Calculated properties

With PBEsol, we obtain for Zn substituting for Al (site 3 of 3) in In₄GaAl₃P₈ (Pm) (1 in every 6 substituted) a calculated widest gap near the Fermi level of 1.107 eV and a calculated gap between filled and empty levels of 0.000 eV.
Calculations on the (1 1 0) surface plane of Au₆Ag₂Ge (Cmmm) (t_film = 13.8 Å) with PBEsol yield a surface energy of 0.95 J/m².
Calculations on Bi₂Sb₄SeTe₈ (C2/m) with SevenNet-0+D3(BJ) (machine-learned potential) (remark: without LO-TO splitting) yield a highest zone-center phonon frequency of 163 cm⁻¹.
With vdW-DF2, we obtain for the (1 0 0) surface plane of CuIrS₂ (P2/m) (t_film = 17.7 Å) an electron affinity of 3.53 eV.
With PET-MAD-S 1.6 (machine-learned potential), we obtain for the (1 1 0) surface plane of Mg₃Au₂Zn₂ (Cmmm) (t_film = 11.9 Å) a surface energy of 1.14 J/m².
Calculations on the (1 1 0) surface plane of Pt₂Pd₃Cu (P4/mmm) (t_film = 3.9 Å) with vdW-DF3-opt2 (remark: doubtful: it includes the strain energy of another functional's geometry) yield a surface energy of 2.05 J/m².
Calculations on Sn substituting for Zn (6-fold site) in tetragonal dizinc titanate (1 in every 8 substituted) with LDA (remark: doubtful: it includes the strain energy of another functional's geometry) yield a substitution energy of 2.01 eV.
Calculations on VCo₃ (Pm3̄m) with HISS yield a density of states within about 0.4 eV of the Fermi level of 0.321 states/eV per atom.
Calculations on ordered Zr₀.₈Ti₀.₂In (P4/mmm) with r2SCAN+SOC (remark: doubtful: it includes the strain energy of another functional's geometry) yield a formation energy of -0.40 eV per atom.
With PET-OMat-S+D3(BJ) (machine-learned potential), we obtain for a neutral Se vacancy (site 2 of 8) in In3GaSe4 (P1) (32-atom cell, from the pure elements) a formation energy of 2.21 eV.
Calculations on Ni substituting for Pt (site 1 of 2) in Ba₆Pt₂PdAu (R3) (1 in every 6 substituted) with r2SCAN yield a substitution energy of 2.43 eV.
Calculations on clinopyroxene NaMnGe₂O₆ with PBEsol yield a largest spin moment on one atom of 3.314 μB. Experimentally, NaMnGe2O6 (C2/c) has an ordered moment of 1.92 μB (for Mn, 3 K, neutron powder diffraction).
Calculations on Te substituting for Se (next to 2 Cd and 2 Zn) in ordered Cd₀.₂₅Zn₀.₇₅Se (Amm2) (1 in every 16 substituted) with r2SCAN+D4 (remark: doubtful: it includes the strain energy of another functional's geometry) yield a substitution energy of 0.85 eV.
Calculations on Os substituting for Fe (site 2 of 2) in iron disilicide (Cmce) (1 in every 8 substituted) with evGW0@PBEsol yield a calculated widest gap near the Fermi level of 1.136 eV and a calculated gap between filled and empty levels of 1.136 eV. Experiment gives undoped FeSi2 (Cmce) a band gap of 0.88 eV (thermal gap extrapolated to 0 K, intrinsic resistivity).
With rev-vdW-DF2, we obtain for Na substituting for Pb (site 4 of 4) in Pb7STe6 (P-1) (1 in 14) (remark: doubtful: it includes the strain energy of another functional's geometry) a substitution energy of -0.28 eV.
Calculations on Ir substituting for Pd in Pd₂In₃ (P3̄m1) (1 in every 12 substituted) with HSE06 yield a density of states within about 0.4 eV of the Fermi level of 0.273 states/eV per atom.
With r2SCAN, we obtain for the (112̄0) surface plane of KPrO₂ (R3̄m) (t_film = 3.6 Å) a net magnetic moment of 0.50 μB per atom.
Calculations on the neutral Kr interstitial in strontium lutetium oxide (Cmcm) (28-atom simulation cell) with r2SCAN yield a largest shift of a host atom of 1.902 Å.
Calculations on the (0 1 0) surface plane of V₃W₂Mo₃ (Immm) (t_film = 10.9 Å) with r2SCAN yield a work function of 4.74 eV.
Calculations on Ru substituting for Fe in ScFe4Al8 (I4/mmm) (1 in 8) with r2SCAN yield a density of states within about 0.4 eV of the Fermi level of 0.450 states/eV per atom, a spin polarisation near the Fermi level of -30.97 %, a net spin moment of the cell of 11.89 μB and a largest spin moment on one atom of 2.028 μB.
With rev-vdW-DF2, we obtain for a neutral S vacancy defect (site 2 of 4) in HfSnS₄ (P3̄m1) (36-atom cell, μi = μi(pure element)) a formation energy of 4.08 eV.
With MACE-MPA-0 (machine-learned potential), we obtain for a neutral Ni antisite on the Ga site in MnRuNiGa (F4̄3m) (32-atom cell, μi = μi(pure element)) a formation energy of 1.44 eV.
With LDA (VWN), we obtain for the (100) surface of YScSi (I4/mmm) (8.3 Å film) (remark: doubtful: it includes the strain energy of another functional's geometry) a surface energy of 1.51 J/m².
Calculations on the (101̄0) surface plane of Mg₂Ir₃Sb (P3̄m1) (t_film = 15.3 Å) with HISS yield a calculated band gap of 0.00 eV.
With HSE06, we obtain for Co₄Pt₄Ni (I4/mmm) a density of states within about 0.2 eV of the Fermi level of 0.443 states/eV per atom, a spin polarisation near the Fermi level of -38.90 % and a largest spin moment on one atom of 2.237 μB.
With PBEsol, we obtain for the (1 0 0) surface plane of In₂GeSTe₂ (I4mm) (t_film = 8.4 Å) (remark: doubtful) a density of states within about 0.2 eV of the Fermi level of 0.247 states/eV per atom.
Calculations on Mo₂VSe₅Te (Cm) with HSE06+D3(BJ) (remark: doubtful: it includes the strain energy of another functional's geometry) yield a formation energy of -0.66 eV per atom.
With PBEsol, we obtain for a neutral Mn vacancy in MnF2 (Pbcn) (24-atom cell) a calculated gap between filled and empty levels of 0.110 eV.
Calculations on the (001) surface of La8PdSn2 (C2/m) (12.9 Å film) with PET-OMat-S (machine-learned potential) yield a surface energy of 0.76 J/m².
With PBEsol, we obtain for Nb substituting for Zn in wurtzite zinc telluride (P6₃mc) (1 in every 18 substituted) (remark: doubtful: the moment doesn't fit the electron count, so bands are partly filled on this k-mesh) a net spin moment of the cell of 2.75 μB and a largest spin moment on one atom of 1.695 μB.
With HSE12, we obtain for a 2D form of Sn₂ZnO₃ (Pmn2₁) (2-layer) an electron affinity of 2.76 eV.
Calculations on HfSHBr (R3m) with rev-vdW-DF2 yield a hole mass (harmonic mean over directions) of 0.949 m_e.